AuInZrTe3 in P21/m by r2SCAN+rVV10 → gap slope with pressure -67.3 meV/GPa, theoretical gap slope with log volume 2.29 eV, theoretical least direct gap slope with log volume 1.95 eV, hydrostatic bulk modulus 34.1 GPa
InVTe2O8 in P21/c, #14 by r2SCAN+rVV10 → gap slope with pressure -79.3 meV/GPa, theoretical gap slope with log volume 3.75 eV, theoretical least direct gap slope with log volume 3.67 eV, hydrostatic bulk modulus 47.3 GPa
orthorhombic CuGeO3 in Pmma by r2SCAN+rVV10 → gap slope with pressure -37.9 meV/GPa, theoretical gap slope with log volume 1.83 eV, theoretical least direct gap slope with log volume 0.27 eV, log moment slope with log volume -0.01, hydrostatic bulk modulus 48.2 GPa [observed: bulk modulus = 40 GPa (energy-dispersive synchrotron X-ray diffraction)]
RbVF4·2H2O in C2/c, #15 by r2SCAN+U → gap slope with pressure -22.7 meV/GPa, theoretical gap slope with log volume 0.52 eV, theoretical least direct gap slope with log volume 0.48 eV, log moment slope with log volume 0.01, hydrostatic bulk modulus 23.1 GPa
GaAl3N4 in Cm, #8 by r2SCAN → gap slope with pressure 39.6 meV/GPa, theoretical gap slope with log volume -8.23 eV, theoretical least direct gap slope with log volume -8.23 eV, hydrostatic bulk modulus 208 GPa
Li4CrSbO6 in C2 by r2SCAN+U → gap slope with pressure 31.3 meV/GPa, theoretical gap slope with log volume -3.38 eV, theoretical least direct gap slope with log volume -3.40 eV, log moment slope with log volume 0.08, hydrostatic bulk modulus 108 GPa
Ag2MnF8 in C2/m, #12 by r2SCAN+U → gap slope with pressure -28.4 meV/GPa, theoretical gap slope with log volume 1.21 eV, theoretical least direct gap slope with log volume 1.18 eV, log moment slope with log volume 0.16, hydrostatic bulk modulus 42.6 GPa
Ti(CO3)2 in P21/c by r2SCAN → gap slope with pressure 52.5 meV/GPa, theoretical gap slope with log volume -1.10 eV, theoretical least direct gap slope with log volume -2.13 eV, hydrostatic bulk modulus 20.9 GPa
BaSrMn2O5 in P4/mmm by r2SCAN+U → gap slope with pressure 6.5 meV/GPa, theoretical gap slope with log volume -0.82 eV, log moment slope with log volume 0.31, hydrostatic bulk modulus 127 GPa
Cu2FeAsO6 in P1, #1 by r2SCAN+U → gap slope with pressure -7.8 meV/GPa, theoretical gap slope with log volume 1.34 eV, theoretical least direct gap slope with log volume 1.05 eV, log moment slope with log volume 0.05, hydrostatic bulk modulus 171 GPa
RbLi6BiO6 in R-3m, #166 by r2SCAN → gap slope with pressure 57.6 meV/GPa, theoretical gap slope with log volume -5.14 eV, theoretical least direct gap slope with log volume -5.14 eV, hydrostatic bulk modulus 89.2 GPa
Sr2GaIrO6 in P21/c by r2SCAN → gap slope with pressure -8.7 meV/GPa, theoretical gap slope with log volume 1.54 eV, theoretical least direct gap slope with log volume 1.20 eV, log moment slope with log volume 0.29, hydrostatic bulk modulus 176 GPa
C8H6O5Pb in P21/c, #14 by r2SCAN+rVV10 → gap slope with pressure -93.2 meV/GPa, theoretical gap slope with log volume 2.29 eV, theoretical least direct gap slope with log volume 2.02 eV, hydrostatic bulk modulus 24.5 GPa
Ba3P2S8 in P-3m1, #164 by r2SCAN+rVV10 → gap slope with pressure -43.7 meV/GPa, theoretical gap slope with log volume 1.73 eV, theoretical least direct gap slope with log volume 1.71 eV, hydrostatic bulk modulus 39.5 GPa
ZnGa2Se4 in P-42m by r2SCAN → gap slope with pressure 80.2 meV/GPa, theoretical gap slope with log volume -3.96 eV, theoretical least direct gap slope with log volume -3.96 eV, hydrostatic bulk modulus 49.4 GPa [observed: ZnGa2Se4 (defect stannite, I-42m): bulk modulus = 47 GPa (powder, 300 K, high-pressure X-ray diffraction)]
Rb4MnBr6 in R-3c by r2SCAN+U+rVV10 → gap slope with pressure 109 meV/GPa, theoretical gap slope with log volume -1.87 eV, theoretical least direct gap slope with log volume -2.25 eV, log moment slope with log volume 0.00, hydrostatic bulk modulus 17.1 GPa